marcasite RuP2: calculated and measured properties

Density: calculated: DFT (r2SCAN) 6.19 g/cm³; r2SCAN+rVV10 6.23 g/cm³; DFT-PBE 6.133 g/cm³; DFT-PBEsol 6.318 g/cm³; HSEsol 6.43 g/cm³; hybrid DFT (HSE06) 6.32 g/cm³ | expt.: 6.256 g/cm³ (loellingite, 298 K); 6.261 g/cm³ (x-ray); 6.26 g/cm³ (loellingite, 298 K)
Band gap: calculated: PBEsol+DMFT at 600 K with a fixed double counting, paramagnetic, on the r2SCAN structure 0.60 eV; DFT (r2SCAN) 0.62 eV; DFT-PBE 0.49 eV; r2SCANh 1.08 eV; PBE0 1.69 eV; GW (G0W0 from r2SCAN) 0.95 eV; r2SCAN with its own U and V, on the r2SCAN structure 0.52 eV; AM05 0.45 eV; DFT (LDA) 0.46 eV; RPBE 0.49 eV; DFT-PBEsol 0.46 eV; GW (G0W0 from PBEsol) 0.69 eV; vdW-DF2 0.47 eV; hybrid DFT (HSE06) 1.06 eV | expt.: 1.0 eV (optical gap, 298 K, approximate, sintered sample, diffuse reflectance); 0.8 eV (optical gap, 300 K, direct)
Volume: calculated: DFT-PBE 14.71 Å³/atom; AM05 14.18 Å³/atom; hybrid DFT (HSE06) 14.27 Å³/atom; optB88-vdW 14.91 Å³/atom; DFT (r2SCAN) 14.58 Å³/atom; PBE0 14.26 Å³/atom; r2SCAN+rVV10 14.49 Å³/atom; r2SCAN+D3 14.38 Å³/atom; revPBE 14.86 Å³/atom; DFT (LDA) 14.08 Å³/atom; vdW-DF-cx 14.43 Å³/atom; r2SCANh 14.42 Å³/atom; revPBE+D3 14.01 Å³/atom; SCAN 14.42 Å³/atom | expt.: 14.42 Å³/atom (diffraction)